crystal	symmetry	functional	energy of formation [eV/atom]	experiment
W3TeS5	P321	r²SCAN+rVV10	-0.8	-
TiNi14Si (titanium nickel silicide)	Amm2	DFT-r2SCAN	-0.1	-
Ac3Cu4Ge4 (actinium copper germanide)	Immm	DFT-r2SCAN	-0.6	-
TlGaThSe4	P4/nbm	DFT-r2SCAN	-1.2	-
CdGa7Al7PbAs16	C2	DFT-HSE06	-0.5	-
Na8SrZnW2N8	P1	DFT-HSE06	-0.3	-
La2MgTe3Se	Pnma	DFT-HSE06	-1.7	-
barium metavanadate	C222	DFT-r2SCAN	-2.8	formation enthalpy = -2280 kJ/mol (298 K, thermochemical tables)
LaZn3As3 (lanthanum zinc arsenide)	P63/mmc	DFT-r2SCAN	-0.7	-
YAc2V2N6 (yttrium actinium vanadium nitride)	I4/mmm	DFT-r2SCAN	-1.5	-
KGa3F8 (potassium gallium fluoride)	P4/nmm	r²SCAN+rVV10	-2.8	-
intermetallic Y5Co4Al3	Pm	DFT-r2SCAN	-0.2	-